{"formula": "orthorhombic cobalt phosphoselenide", "sg": "Pmn2₁, No. 31", "xc": "r2SCAN", "ΔH_f [eV/atom]": -0.45}
{"formula": "tetragonal Al3 Cu1 La2 Pt4", "sg": "P4̄m2, No. 115", "xc": "r2SCAN", "spectral width of the indefinite-permittivity range [eV]": 0.00, "average imaginary part of the interband relative permittivity (800–2500 nm)": 37}
{"formula": "monoclinic Ca3 Sr8", "sg": "C2/m, No. 12", "xc": "r2SCAN", "mean Bader effective charge Q_B of Sr [e]": 0.46, "mean Bader effective charge Q_B of Ca [e]": -1.22}
{"formula": "Pd5BiAs", "sg": "P4/mmm", "xc": "r2SCAN", "bulk modulus B_0 [GPa]": 140}
{"formula": "orthorhombic La5 Sn4", "sg": "Pnma, No. 62", "xc": "r2SCAN", "magnetization M [Bohr magnetons per atom]": 0.09}
{"formula": "tetragonal As1 Mg4 Rb1 Sb2", "sg": "P4/mmm, No. 123", "xc": "r²SCAN+rVV10", "NN Mg–Sb separation [Å]": 2.79, "NN Mg–As separation [Å]": 2.84, "NN Rb–Sb separation [Å]": 3.93}
{"formula": "sellaite (magnesium fluoride)", "lab value": "optical gap = 11.8 eV (single crystal)", "xc": "HSE06", "computed band gap E_g [eV]": 9.47}
{"formula": "Na2MnTiS4", "sg": "P2/m", "xc": "HSE06", "computed band gap in one spin channel [eV]": 1.39}
{"formula": "monoclinic C₄H₁₀N₁₀O₈P₂Zn₃", "sg": "C2/c, No. 15", "xc": "r²SCAN+rVV10", "⟨V_Bader⟩(Zn) [Å3]": 10.9, "⟨V_Bader⟩(C) [Å3]": 4.8, "⟨V_Bader⟩(P) [Å3]": 2.8, "⟨V_Bader⟩(O) [Å3]": 16.3, "⟨V_Bader⟩(N) [Å3]": 14.1, "⟨V_Bader⟩(H) [Å3]": 2.7}
{"formula": "tetragonal Au1 Ba2 Ge3 In4", "sg": "P4̄m2, No. 115", "xc": "r2SCAN", "Im ε_inter at ħω = 0.5 eV": 64, "Im ε_inter at ħω = 0.75 eV": 45, "Im ε_inter at ħω = 1 eV": 32, "Im ε_inter at ħω = 1.25 eV": 27, "Im ε_inter at ħω = 1.5 eV": 26, "Im ε_inter at ħω = 2 eV": 20}
{"formula": "tetragonal Rh4 Sb1 Zn3", "sg": "I4/mmm, No. 139", "xc": "r2SCAN", "shear modulus of elasticity [GPa]": 84.8, "Young's modulus [GPa]": 222, "Poisson ratio (ν)": 0.31, "calculated density [g cm⁻³]": 10.7, "K [GPa]": 194, "universal anisotropy index (5G_V/G_R + K_V/K_R − 6)": 0.15}
{"formula": "monoclinic Ge2 Ir1 Ni1", "sg": "P2₁/m, No. 11", "xc": "r2SCAN", "average volume per atom [Å³ per atom]": 14.6}
{"formula": "monoclinic Bi1 Ca1 F5", "sg": "C2/c, No. 15", "xc": "r²SCAN shifted to the HSE06 gap", "photon energy hν at the 1 per micron onset of direct absorption [eV]": 5.24, "computed absorption onset relative to the band gap [eV]": 0.00, "photon energy hν at the 10 per micron onset of direct absorption [eV]": 5.44, "direct contribution to the absorption coefficient at 589 nm [per μm]": 0.00, "theoretical maximum power conversion efficiency of a 0.5 μm thick solar cell from direct absorption [%]": 0.0}
{"formula": "monoclinic Ca1 Li2 O6 Os1", "sg": "P2₁/c, No. 14", "xc": "r2SCAN", "Ca quadrupolar coupling constant C_Q (absolute value) [MHz]": 3.89, "frequency of the uppermost Ca NQR line [MHz]": 0.768}
{"formula": "tetragonal Eu1 Ge3 Ni1", "sg": "I4mm, No. 107", "xc": "r2SCAN", "density of states at the Fermi energy [per eV per atom]": 0.42}
{"formula": "tetragonal Rh1 Sc1 Sn4", "sg": "I4/mcm, No. 140", "xc": "r2SCAN", "average volume per atom [Å³ per atom]": 22.7}
{"formula": "cubic Ca1 In1 Pd2", "sg": "Fm3̄m, No. 225", "xc": "r2SCAN", "average volume per atom [Å³ per atom]": 19.0}
{"formula": "TmRe2", "sg": "P63/mmc", "xc": "r2SCAN", "bulk modulus B_0 [GPa]": 224}
{"formula": "TbPSe4", "sg": "P-1", "xc": "r²SCAN+rVV10 shifted to the HSE06 gap", "remark": "4f levels left out", "computed absorption onset relative to the band gap [eV]": 0.45, "photon energy hν at the 10 per micron onset of direct absorption [eV]": 3.11, "direct contribution to the absorption coefficient at 589 nm [per μm]": 0.59, "theoretical maximum power conversion efficiency of a 0.5 μm thick solar cell from direct absorption [%]": 14.9}
{"formula": "Mg6GaAl2", "sg": "C2/c", "xc": "r2SCAN", "unscreened Drude plasma energy [eV]": 5.20, "smallest principal value of unscreened ħω_p [eV]": 4.44, "energy of the lowest plasmon mode [eV]": 12.38, "plasmonic quality factor −ε_1/ε_2 at 633 nm": 1.6, "solar absorptance α_s (opaque) [%]": 16, "luminous transmittance of a 10 nm thick film [%]": 15}
{"formula": "Au2GeTe", "sg": "R-3m", "xc": "r2SCAN", "R at λ = 450 nm [%]": 68, "R at λ = 550 nm [%]": 72, "R at λ = 633 nm [%]": 77, "R at λ = 650 nm [%]": 78}
{"formula": "tetragonal As1 Ba2 Ge3 Pd4", "sg": "P4̄m2, No. 115", "xc": "r2SCAN", "plasma frequency [eV]": 3.86, "r.m.s. Fermi speed [×10⁵ m/s]": 4.97, "electrical resistivity times electron MFP [×10⁻¹⁶ Ω m²]": 17.9, "minimum plasma frequency [eV]": 2.32, "Drude plasma energy (maximum over directions) [eV]": 4.43, "ρλ along the most favorable axis [×10⁻¹⁶ Ω m²]": 13.2}
{"formula": "tetragonal Ni1 Sb2 Sc1", "sg": "P4/nmm, No. 129", "xc": "r2SCAN", "absorption cross section per particle volume (C_abs/V) for a small sphere immersed in water, 400 to 700 nm [μm²/μm³]": 16, "absorption cross section per particle volume (C_abs/V) for a small sphere immersed in water, 700 to 1350 nm [μm²/μm³]": 5.5}
{"formula": "orthorhombic In3 La1 Ni1", "sg": "Pnma, No. 62", "xc": "r2SCAN", "mean Bader effective charge Q_B of La [e]": 1.33, "mean Bader effective charge Q_B of Ni [e]": -0.62, "mean Bader effective charge Q_B of In [e]": -0.24}
{"formula": "orthorhombic Rh1 S1 Sb1", "sg": "Pmn2₁, No. 31", "xc": "r²SCAN shifted to the HSE06 gap", "refractive index in the long-wavelength limit": 3.87, "optical dielectric constant": 15.0, "refractive index at 589 nm": 5.29, "Δn(λ → ∞)": 0.044, "double refraction for 589 nm light": 0.130, "photon energy hν at the 1 per micron onset of direct absorption [eV]": 1.55}
{"formula": "monoclinic Cr1 Cs1 Cu1 Se2 Te1", "sg": "P2₁/m, No. 11", "xc": "r²SCAN+rVV10", "electric field gradient V_zz at Te [×10²¹ V/m²]": -21.8, "asymmetry parameter of the electric field gradient at Te": 0.73}
{"formula": "Rb3Sb2Br9", "sg": "P-3m1", "lab value": "optical gap = 2.48 eV (at an unstated temperature)", "xc": "HSE06", "computed band gap E_g [eV]": 2.33}
{"formula": "Zr2TaAl", "sg": "P4/mmm", "xc": "r2SCAN", "N(E_F) with SOC [per eV per atom]": 1.00, "cohesive energy per atom with spin-orbit coupling (SOC) [eV/atom]": 5.75}
{"formula": "tetragonal Eu1 Ga3 Mg1", "sg": "I4̄m2, No. 119", "xc": "r2SCAN", "average volume per atom [Å³ per atom]": 21.0}
{"formula": "SrCoPH", "sg": "P4/nmm", "xc": "r2SCAN", "degree of transport spin polarisation [%]": 40}
{"formula": "orthorhombic Cu5 Y3", "sg": "Cmcm, No. 63", "xc": "r2SCAN", "ρλ along the worst axis [×10⁻¹⁶ Ω m²]": 29.0}
{"formula": "orthorhombic Al2 O5 V1", "sg": "Cmcm, No. 63", "xc": "r²SCAN+U", "effective electron mass in the a direction [m₀]": 1.5, "m_e* along c [m₀]": 3.3, "electron m* (∥ b) [m₀]": 4.2}